First-principles data

Calculations on orthorhombic WMoAuAl5 (Pmm2, #25) with HSE (remark: without LO-TO splitting) yield a highest-frequency Γ mode without LO–TO splitting of 409 cm⁻¹.
Calculations on tetragonal RuPd3Ge2Si2 (P4mm, #99) with PET-OMat-S (machine-learned potential) (remark: without LO-TO splitting) yield a highest-frequency Γ mode without LO–TO splitting of 359 cm⁻¹.
With SevenNet-l3i5 (machine-learned potential), we obtain for Ti3MoAl2 (Cmmm) (remark: without LO-TO splitting) a highest-frequency Γ mode without LO–TO splitting of 328 cm⁻¹.
Calculations on tetragonal Hf2MnIr2NiAl2 (P-4m2, #115) with GGA-PBEsol (remark: without LO-TO splitting) yield a highest-frequency Γ mode without LO–TO splitting of 321 cm⁻¹.
With PET-OMat-S (machine-learned potential), we obtain for tetragonal Ta2CrOs (P4/mmm, #123) (remark: without LO-TO splitting) a highest-frequency Γ mode without LO–TO splitting of 272 cm⁻¹.
Calculations on rhombohedral HgIn4P4Te (R3m, #160) with PET-OMat-S (machine-learned potential) (remark: without LO-TO splitting) yield a highest-frequency Γ mode without LO–TO splitting of 310 cm⁻¹.
With PET-MAD-S 1.6 (machine-learned potential), we obtain for cubic Ba2GaSbO6 (Fm-3m, #225) (remark: without LO-TO splitting) a highest-frequency Γ mode without LO–TO splitting of 705 cm⁻¹.
With PET-OMAD-S (machine-learned potential), we obtain for orthorhombic Ba2ZnAsSb (Cmc2_1, #36) (remark: without LO-TO splitting) a highest-frequency Γ mode without LO–TO splitting of 217 cm⁻¹.
Calculations on orthorhombic NaMg3CdP3 (Pmm2, #25) with GGA-PBEsol (remark: without LO-TO splitting) yield a highest-frequency Γ mode without LO–TO splitting of 354 cm⁻¹.
Calculations on orthorhombic Al5Sc3 (Cmmm, #65) with r²SCAN (remark: without LO-TO splitting) yield a highest-frequency Γ mode without LO–TO splitting of 325 cm⁻¹.
With MACE-MPA-0 (machine-learned potential), we obtain for GaAl3N3Sb (Cm) (remark: doubtful: it relaxed to a cell whose proportions differ from the given one's by over 8%; without LO-TO splitting) a highest-frequency Γ mode without LO–TO splitting of 793 cm⁻¹.
Calculations on tetragonal LaScOSe2 (P4/nmm, #129) with MACE-MPA-0 (machine-learned potential) (remark: without LO-TO splitting) yield a highest-frequency Γ mode without LO–TO splitting of 512 cm⁻¹.
Calculations on trigonal Nb3CrAl2C2 (P3m1, #156) with PET-OMat-S (machine-learned potential) (remark: without LO-TO splitting) yield a highest-frequency Γ mode without LO–TO splitting of 646 cm⁻¹.
Calculations on tetragonal CBrN (I4mm, #107) with r²SCAN+D3(BJ) (remark: without LO-TO splitting) yield a highest-frequency Γ mode without LO–TO splitting of 2240 cm⁻¹. As measured, CBrN (Pmmn) has a highest zone-centre phonon of 2190 cm⁻¹ (polycrystal, 78 K, Raman).
With PET-MAD-S 1.6 (machine-learned potential), we obtain for tetragonal Zr3W2 (I4/mmm, #139) (remark: without LO-TO splitting) a highest-frequency Γ mode without LO–TO splitting of 187 cm⁻¹.
With PET-OMat-S (machine-learned potential), we obtain for Ni5PbAs (P4/mmm) (remark: without LO-TO splitting) a highest-frequency Γ mode without LO–TO splitting of 283 cm⁻¹.
Calculations on tetragonal Nb4Co3PtSi8 (I-42m, #121) with PET-OMat-S (machine-learned potential) (remark: without LO-TO splitting) yield a highest-frequency Γ mode without LO–TO splitting of 409 cm⁻¹.
Calculations on Zr3RhFe2Al3 (P-62m) with MACE-MPA-0 (machine-learned potential) (remark: without LO-TO splitting) yield a highest-frequency Γ mode without LO–TO splitting of 290 cm⁻¹.
Calculations on monoclinic C5H10N2O6 (P2_1, #4) (at 2 GPa) with rVV10 (remark: without LO-TO splitting) yield a highest-frequency Γ mode without LO–TO splitting of 3527 cm⁻¹.
Calculations on cubic ordered Sn0.5Si0.5O2 (F-43m, #216) with HSE (remark: without LO-TO splitting) yield a highest-frequency Γ mode without LO–TO splitting of 1118 cm⁻¹.
With MACE-MPA-0 (machine-learned potential), we obtain for tetragonal CoPt2Zn (P4mm, #99) (remark: without LO-TO splitting) a highest-frequency Γ mode without LO–TO splitting of 218 cm⁻¹.
Calculations on Pd6Ni (C2/m) with GGA-PBEsol (remark: without LO-TO splitting) yield a highest-frequency Γ mode without LO–TO splitting of 223 cm⁻¹.
Calculations on Be2Cl3I (Cm) with MACE-MPA-0+D3(BJ) (machine-learned potential) (remark: without LO-TO splitting) yield a highest-frequency Γ mode without LO–TO splitting of 668 cm⁻¹.
With SevenNet-0 (machine-learned potential), we obtain for orthorhombic BaLaAlO4 (Imma, #74) (remark: without LO-TO splitting) a highest-frequency Γ mode without LO–TO splitting of 560 cm⁻¹.
Calculations on Gd4BiSbS4 (P4/mmm) with GGA-PBEsol (remark: without LO-TO splitting) yield a highest-frequency Γ mode without LO–TO splitting of 325 cm⁻¹.
With PET-OMat-S+D3(BJ) (machine-learned potential), we obtain for rhombohedral ordered InSe0.5S0.5 (R3m, #160) (remark: without LO-TO splitting) a highest-frequency Γ mode without LO–TO splitting of 260 cm⁻¹.
Calculations on orthorhombic YbFeIn2 (Cmcm, #63) with MACE-MPA-0 (machine-learned potential) (remark: without LO-TO splitting) yield a highest-frequency Γ mode without LO–TO splitting of 162 cm⁻¹.
With r²SCAN, we obtain for tetragonal Au6NiBi (P4/mmm, #123) (remark: without LO-TO splitting) a highest-frequency Γ mode without LO–TO splitting of 152 cm⁻¹.
With PET-OMat-S (machine-learned potential), we obtain for tetragonal Y2Mn3CoPb4 (P-4m2, #115) (remark: not the ground state; without LO-TO splitting) a highest-frequency Γ mode without LO–TO splitting of 202 cm⁻¹.
Calculations on tetragonal ordered ScTe0.5Se0.5 (P4/mmm, #123) with PET-OMAD-S (machine-learned potential) (remark: without LO-TO splitting) yield a highest-frequency Γ mode without LO–TO splitting of 271 cm⁻¹.
Calculations on monoclinic C8H4As2 (P2_1/c, #14) (at 4 GPa) with rVV10 (remark: doubtful: the cell isn't fully relaxed; without LO-TO splitting) yield a highest-frequency Γ mode without LO–TO splitting of 3113 cm⁻¹.
With r²SCAN, we obtain for RbKHgTe (F-43m) (remark: without LO-TO splitting) a highest-frequency Γ mode without LO–TO splitting of 98 cm⁻¹.